Computed values

crystal, space group, system, observed, theory, result
intermetallic NbMnCo₂, "Fm3̄m, no. 225", -, -, r²SCAN, largest local moment 3.57 Bohr magnetons; magnetization 1.33 T; abs(P(E_F)) 87 %; FM stabilisation energy against the most favourable competing order 100 meV per magnetic atom
Mn2TeI2, Cc, -, -, r²SCAN, net spin moment 0.00 μB per atom
MnCr₂O₈ (manganese chromium oxide), "P3̄, no. 147", -, -, r²SCAN+U+rVV10, ρ 3.36 g/cm^3; energy relative to competing phases 99 meV/atom
Tl3Ca2La3S8, R-3m, -, -, r²SCAN, mean atomic volume 27.9 Å^3/atom
NaMoSe2, P-1, -, -, r²SCAN, net spin moment 0.00 μB per atom
tungsten tetrachloride (WCl₄), "Fdd2, no. 43", -, -, r²SCAN, largest local moment 1.00 Bohr magnetons; magnetization 0.00 T; FM stabilisation energy against the most favourable competing order -46 meV per magnetic atom
strontium diselenite (SrSe₂O₅), "P1̄, no. 2", -, -, r²SCAN+rVV10, modulus of rigidity (G) 22 GPa; Young's modulus of elasticity 54 GPa
BaRu₂Ge₂ (barium ruthenium germanide), "I4/mmm, no. 139", NSP calculation, -, r²SCAN, K_0 65 GPa
lithium orthovanadate (Li₃VO₄), "I4̄2m, no. 121", -, -, GGA-PBE, net spin moment 0.00 μB per atom
ZrGeTe₄, "Cmc2₁, no. 36", -, "volume 29.04 Å³/atom (150 K, diffraction)", r²SCAN+D4, mean atomic volume 30.4 Å^3/atom
Na₂TiO₃ (sodium titanium oxide), "Cmc2₁, no. 36", -, -, HSE06, calculated lowest direct bandgap 5.94 eV
Cs₂InAlF₆ (cesium indium aluminum fluoride), "Fm3̄m, no. 225", -, -, r²SCAN, net spin moment 0.00 μB per atom